DFT results

* InMo3Re3Se8 (No. 146): r2SCAN+rVV10 calculated band gap Eg 1.0 eV
* wurtzite AlAs (No. 186): evGW0 calculated band gap Eg 2.8 eV [experiment: AlAs (sphalerite, F-43m): band gap = 2.23 eV (298 K)]
* LiVO3 (No. 60): DD-RSH-CAM calculated band gap Eg 6.7 eV [experiment: LiVO3 (C2/c): band gap = 3.1 eV (powder, 295 K, diffuse reflectance)]
* Cs4LiSn8TeI3Cl16 (P1): HSEsol calculated band gap Eg 2.9 eV
* Ag2HgSiS4 (No. 82): hybrid DFT (HSE06) calculated band gap Eg 1.9 eV
* B4As3P (No. 121): G0W0 with spin-orbit coupling calculated band gap Eg 2.0 eV
* WSiP3 (No. 164): hybrid DFT (HSE06) calculated band gap Eg 0.9 eV
* Mg7Sn2Sb2 (No. 227): hybrid DFT (HSE06) calculated band gap Eg 0.5 eV